With PBEsol, we obtain for Ga2IrSc (space group Cmcm, no. 63) (-3% axial strain in the [010] direction) a computed band gap of 0.00 eV.
Calculations on InBiS3 (space group Pnma) with AM05 yield a computed band gap of 1.51 eV. Experimentally, InBiS3 (Pnma) has a band gap of 1.3 eV (film, 500 nm, optical absorption).
With HISS, we obtain for PbO (space group I4/m) a computed band gap of 2.61 eV. As measured, PbO (phase not stated) has a band gap of 2.8 eV.
With rMS-RPBEl, we obtain for AlSc5N6 (space group P2/m, no. 10) a computed band gap of 0.41 eV.
Calculations on SnCdAgCuS4 (space group I-4, no. 82) with LDA yield a computed band gap of 0.00 eV.
With PBEsol, we obtain for silver orthotellurate (Ag6TeO6) (space group R-3, no. 148) (remark: doubtful: the gap is so narrow that the bands may be crossed or inverted) a computed band gap of 0.12 eV.
Calculations on Ba2ReH7 (space group Cm) (-0.8% biaxial strain in the (001) plane) with HISS+SOC yield a computed band gap of 2.63 eV.
With r2SCAN0+SOC, we obtain for Sr4As2BrI (space group R-3m, no. 166) a computed band gap of 2.93 eV.
With LDA, we obtain for GaAlIn2P3As (space group Cm, no. 8) a computed band gap of 0.92 eV.
Calculations on Be4CsP3 (space group P4/mmm, no. 123) (at p = 8 GPa) with HSE06 yield a computed band gap of 1.17 eV.
Calculations on BiInScO2 (space group I4mm, no. 107) (biaxially strained by -1.2% in the (001) plane) with r²SCAN yield a computed band gap of 0.00 eV.
With PBE0, we obtain for RuLaSr2O6 (space group R-3, no. 148) (remark: not the ground state) a computed band gap of 3.12 eV.
With HISS, we obtain for AuAgN4Te2 (space group P-1, no. 2) (+1.5% axial strain in the [010] direction) a computed band gap of 0.71 eV.
With HSE06, we obtain for CuTa (space group Pmmn, no. 59) a computed band gap of 0.00 eV.
Calculations on Sc2InAlN4 (space group Cm) with GW (G0W0@HSE06) yield a computed band gap of 2.71 eV.
Calculations on orthorhombic caesium lead bromide (space group Pnma, no. 62) (+1.6% [001] uniaxial strain, lateral dimensions fixed) with r2SCAN+rVV10+SOC yield a computed band gap of 2.76 eV.
Calculations on ordered Ti2Ge0.5Si0.5 (space group I422, no. 97) with HSE06 yield a computed band gap of 0.00 eV.
With SCAN, we obtain for AgAlSiSe4 (space group I-4) (+2% uniaxial strain along [001]) a computed band gap of 2.27 eV.
With HSE06, we obtain for barium metastannate (BaSnO3) (space group C2/m, no. 12) (using the PbSnO3 cell parameters) a computed band gap of 4.13 eV. Experimentally, unstrained BaSnO3 (Pm-3m) has a band gap of 3.15 eV (powder, diffuse reflectance).
Calculations on LiAgK2TeSe (space group I2_12_12_1, no. 24) with HSE06 yield a computed band gap of 2.08 eV.
Calculations on SrZn2N2 (space group P-3m1) with HSE06@PBE yield a computed band gap of 1.79 eV. As measured, it has a band gap of 1.6 eV (powder).
With HSE06, we obtain for NiPt2Co (space group P-1, no. 2) a computed band gap of 0.00 eV.
With LDA, we obtain for vanadium(III) nitride (VN) (space group P-62m, no. 189) a computed band gap of 0.00 eV. In the lab, VN (NaCl type, Fm-3m) shows a band gap of 0 eV (a metal, no gap).
Calculations on GaVO4 (space group I-4) with HSE12 yield a computed band gap of 5.62 eV.
With evGW0@r2SCAN, we obtain for ferroelectric orthorhombic hafnium(IV) oxide (-4.5% axial strain in the [001] direction) a computed band gap of 6.33 eV. As measured, unstrained HfO2 (monoclinic, P21/c) has a band gap of 6.0 eV (approximate).
With HSE06, we obtain for Cd2Na2SSe2 (space group C2/m, no. 12) a computed band gap of 2.16 eV.
Calculations on platinum disulphide (PtS2) (space group R-3m, no. 166) (biaxially strained by -3.6% in the (0001) plane) with evGW0@r2SCAN yield a computed band gap of 1.52 eV. Experimentally, unstrained PtS2 (P-3m1) has a band gap of 0.95 eV (layer-type structure).
With B3PW91, we obtain for orthorhombic diantimony triselenide (-2% axial strain in the [001] direction) a computed band gap of 1.86 eV. In experiments on unstrained Sb2Se3 (orthorhombic, Pnma), the band gap is 1.2 eV (0 K, approximate).
With HSE06, we obtain for TaVCB (space group P-6m2, no. 187) a computed band gap of 0.00 eV.
With LDA, we obtain for Ba2Sb2O5 (space group P2_1/c, no. 14) a computed band gap of 1.49 eV.
With r2SCAN+D3(BJ)-ATM, we obtain for ordered ScP0.8As0.2 (space group Immm, no. 71) a computed band gap of 0.00 eV.
With LDA, we obtain for L12 TaRh3 (space group Pm-3m) (-1.2% uniaxial strain along [001]) a computed band gap of 0.00 eV.